Formula, Space group, Case, expt., Theory, Remark, Result
ordered Sc0.6Ga0.4N, "R-3m, rhombohedral", lattice parameters set to Sc3In2N5 values, -, PBE, -, electron effective mass 0.50 m_e
CoNiB2, "Amm2, orthorhombic", +1.5% (001) biaxial strain, -, PBEsol, doubtful, "mean in-plane stress, positive in tension 7.127 GPa"
AlB3N2As2, "R3m, rhombohedral", -, -, PBEsol, -, volume 11.1 Å³/atom
Fe7Ni, "C2/m, monoclinic", -, -, PET-OMat-S (machine-learned potential), -, bulk modulus 140 GPa
MgMnC2O6, "R-3, rhombohedral", -, -, PBEsol, -, shear modulus (Hill average) 53.98 GPa; Young's modulus (Hill average) 139.3 GPa; elastic constant C11 231.8 GPa; elastic constant C12 85.70 GPa; elastic constant C13 67.88 GPa; elastic constant C33 133.8 GPa
MgAl2SiO6, "P-6m2, hexagonal", pressurized to 3 GPa, -, PBE, -, lattice constant a 3.112 Å; lattice constant c 11.47 Å; density 3.491 g/cm³; mean distance to the nearest neighbour 1.796 Å
hcp Fe, "P63/mmc, hexagonal", +2.25% (10-10) biaxial strain, -, r²SCAN, doubtful, lowest optical phonon at the zone centre (negative if imaginary) 224.0 cm⁻¹
Rb2GeS3, "C2/m, monoclinic", -, "volume 30.40 Å³/atom (296 K, diffraction)", PBE, -, volume 32.3 Å³/atom
BaGeO3, "Amm2, orthorhombic", lattice parameters set to BaSiO3 values, -, PBEsol, -, calculated smallest direct gap 2.148 eV
Pb3Zn3SSe5, "P3m1, trigonal", -, -, RPBE, -, electron effective mass 1.15 m_e
FeSi-type RuSi, P213, -, -, PBEsol, -, bulk modulus 231 GPa
NaLaPb2O6, Amm2, -, -, PBEsol, -, volume 15.1 Å³/atom
antiperovskite Cr3GaN, -, -3.6% (001) biaxial strain, -, PBEsol, -, "density of states within about 0.2 eV of the Fermi level 0.906 states/eV per atom; energy relative to the unstrained cell 59.14 meV/atom; mean in-plane stress, positive in tension -25.81 GPa"
B1 AlN, -, -, "AlN (P63mc): shear modulus 130 GPa (polycrystal, ultrasonic); AlN (hexagonal, P63mc): Young's modulus 345 GPa", PBE+rVV10L, -, shear modulus (Hill average) 219.3 GPa; Young's modulus (Hill average) 511.3 GPa; elastic constant C11 433.0 GPa; elastic constant C12 165.9 GPa; elastic constant C44 305.8 GPa
Rb2LuAgI6, "Fm-3m, cubic", lattice parameters set to K2LuAgI6 values, -, PBEsol, -, electron effective mass 0.22 m_e
ordered MnPS1.5Se1.5, "Cm, monoclinic", "-1.5% biaxial strain parallel to (001), zero out-of-plane strain", -, PBE0, -, magnetic moment 0.00 μB/atom
ordered Si2.25Ge0.75N4, "P1, triclinic", -0.5% (100) biaxial strain, -, PBE, -, static dielectric constant 8.6
ordered InTe0.5Se0.5, -, two-dimensional (2D) nanosheet, -, PET-MAD-S 1.6 (machine-learned potential), -, mean in-plane Young's modulus of the sheet 45.56 N/m
GaAl5PSb4As, "Pm, monoclinic", -, -, PET-OMat-S (machine-learned potential), -, volume 27.3 Å³/atom
LaAlO3, "Imma, orthorhombic", pressurized to 3 GPa, LaAlO3 (Pm-3m) at ambient pressure: volume 11.11 Å³/atom (diffraction), PET-OMAD-S+D3(BJ) (machine-learned potential), -, volume 10.6 Å³/atom
TiSiO4, "P2, monoclinic", -, -, SevenNet-0 (machine-learned potential), -, bulk modulus 63 GPa
ordered Ge1.5Sn1.5N4, "Pm, monoclinic", -, -, r²SCAN, -, electron effective mass 0.18 m_e
ordered Ga0.8Al0.2N, "I-4m2, tetragonal", -, -, PBEsol, -, volume 11.3 Å³/atom
RhCo, P-6m2, -, -, r2SCAN+rVV10, -, magnetic moment 1.32 μB/atom